Simulation summary

At the PBE+D3 level, a neutral H self-interstitial (Hᵢ) in HNa (I4/mmm, no. 139) ((001)-oriented, in-plane biaxial strain of +0.5%, supercell size 32 atoms) shows a net spin moment of the cell of 1 μB and a largest spin moment on one atom of 0.094 μB.

At the r2SCAN level, a neutral Ti vacancy (site 1 of 3) in Ti4Mo4C5 (Cm) (26-atom cell) shows a density of states within about 0.4 eV of the Fermi level of 0.525 states/eV per atom.

According to PBE, a neutral Ge vacancy (VGe) (site 1 of 2) in Ge₂SnTe₃ (Cm, no. 8) (24-atom cell, chemical potentials of the pure elements) has a formation energy of 0.5 eV.

At the GFN1-xTB (tight binding) level, 3C-CSi (F4̄3m, no. 216) shows a longitudinal speed of sound in a polycrystal of 11.46 km/s, a transverse speed of sound in a polycrystal of 6.819 km/s and an elastic Debye temperature of 1002 K. In the lab, it shows a longitudinal speed of sound of 11.2 km/s (cubic) and a Debye temperature of 1200 K (3C, quoted as acoustic-phonon Debye temperature, approximate). In the lab, CSi (phase not stated) shows a transverse speed of sound of 7.49 km/s.

At the PW91 level, HfO₈Ti₂V (P1̄, no. 2) (remark: doubtful: it includes the strain energy of another functional's geometry) shows an energy of mixing from Ti3VO8 and Hf3VO8 in the C2/m structure of 12.79 meV/atom.

According to PBE, a neutral Zr vacancy (VZr) (site 1 of 2) in ordered Hf₀.₂₅Zr₀.₅Ti₀.₂₅O₂ (Pm, no. 6) (24 atoms/cell) (remark: doubtful) has a net spin moment of the cell of 0.212 μB and a largest spin moment on one atom of 0.269 μB.

At the r2SCAN level, a (100) film of SiO2 (about 8 Å thick) shows a calculated band gap of 5.4 eV.

According to PBEsol, the (112̄0) facet of ordered TlCl₀.₅Br₀.₅ (R3̄m, no. 166) (slab thickness = 6.8 Å) has a calculated smallest direct gap of 1.785 eV.

According to PBEsol, a (10-10) film of ScAgGe (about 8 Å thick (on the ordered crystal's own axes), with Cd for the outermost Ag) has a mean distance to the nearest neighbour of 2.694 Å, a height between the outermost atoms of 6.462 Å and a distance from a replaced site to the nearest atom of the rest of the film of 2.723 Å.

At the r2SCAN level, neutral antisite Rh on the Zn sublattice (RhZn) in spinel O₄Rh₂Zn (56-atom cell, chemical potentials of the pure elements) shows a formation energy of 3.3 eV.

At the HSE06@PBE level, Cd₂STe₂Zn (P3m1, no. 156) shows a calculated band gap of 1.0 eV.

At the LAK level, the (110) facet of GaP (slab thickness = 11.5 Å) shows an electron affinity of 4.0 eV. As measured, it has an electron affinity of 3.74 eV ((110) face, photoemission ionisation energy less the band gap).

According to PBEsol, the (0001) facet of ilmenite-type LiNbO₃ (slab thickness = 18.9 Å) has an ionization energy of 6.7 eV.

According to PBE, the (010) facet of brookite O₂Ti (Pbca, no. 61) (slab thickness = 13.9 Å) has an ionization energy of 7.7 eV. In experiments on O2Ti (phase not stated), the ionisation energy is 7.3 eV.

According to PBE, the (001) surface of orthorhombic InS (Pnnm) (5.9 Å film) has a surface energy of 0.6 J/m².

According to r2SCAN+rVV10, ClY (R3̄m, no. 166) has a formation energy of -1.7 eV per atom.